Computed values

Q: What does r2SCAN+rVV10 give for rhombohedral AuMg$_{2}$PtSbSn [R3m]?
A: The G-modulus is 34 GPa and the Young modulus is 92 GPa.

Q: What does DFT-r2SCAN give for tetragonal Be$_{3}$P$_{4}$SeSn$_{2}$ [I$\bar{4}$m2]?
A: The G-modulus is 54 GPa and the Young modulus is 131 GPa.

Q: What does DFT-r2SCAN give for tetragonal HfO$_{2}$?
A: The G-modulus is 64 GPa and the Young modulus is 173 GPa.
In the lab, HfO2 (P21/c) shows a shear modulus of 109.2 GPa (powder, sonic resonance at room temperature). In the lab, HfO2 (monoclinic, P21/c) shows a Young's modulus of 246 GPa (ceramic, 298 K).

Task: estimate the DFT-r2SCAN result for rock-salt NTh.
Answer: G-modulus 91 GPa and Young modulus 236 GPa

Q: What does DFT-r2SCAN give for tetragonal I$_{2}$Pt [I4/mmm]?
A: The G-modulus is 8 GPa and the Young modulus is 19 GPa.

Q: What does DFT-r2SCAN give for tetragonal FeIr$_{2}$Sn [P4/mmm]?
A: The G-modulus is 31 GPa and the Young modulus is 88 GPa.

Task: estimate the DFT-r2SCAN result for scheelite SrWO4 [I41/a].
Answer: G-modulus 35 GPa and Young modulus 92 GPa

Q: What does r2SCAN+U give for rhombohedral O$_{11}$V$_{2}$W$_{2}$ [R$\bar{3}$m]?
A: The G-modulus is 34 GPa and the Young modulus is 83 GPa.

Task: estimate the DFT-r2SCAN result for TiZn2Sn [P4/mmm].
Answer: G-modulus 64 GPa and Young modulus 161 GPa

Task: estimate the DFT-PBEsol result for orthorhombic Si$_{2}$V [Fddd].
Answer: G-modulus 141 GPa and Young modulus 337 GPa
When Si2V (P6222) is measured, the shear modulus is 147.9 GPa (single crystal, Hill average of measured single-crystal elastic constants) and the Young's modulus is 342.6 GPa (single crystal, Hill average of measured single-crystal elastic constants).

Task: estimate the DFT-r2SCAN result for orthorhombic Be$_{2}$O$_{3}$Zn [Cmc2$_{1}$].
Answer: G-modulus 110 GPa and Young modulus 279 GPa

Q: What does DFT-r2SCAN give for hexagonal Ga$_{2}$N$_{2}$Yb [P6$_{3}$/mmc]?
A: The G-modulus is 94 GPa and the Young modulus is 228 GPa.

Q: What does DFT-r2SCAN give for orthorhombic HfN$_{4}$OTa$_{2}$ [Cmcm]?
A: The G-modulus is 94 GPa and the Young modulus is 245 GPa.

Task: estimate the DFT-r2SCAN result for Mn2Ni8Ga3Al2Si [R3m].
Answer: G-modulus 46 GPa and Young modulus 126 GPa

Q: What does DFT-r2SCAN give for BaPd2CdSn [P4/nmm]?
A: The G-modulus is 19 GPa and the Young modulus is 52 GPa.

Task: estimate the DFT-PBEsol result for cubic InLa$_{4}$S$_{3}$ [Pm$\bar{3}$m].
Answer: G-modulus 40 GPa and Young modulus 100 GPa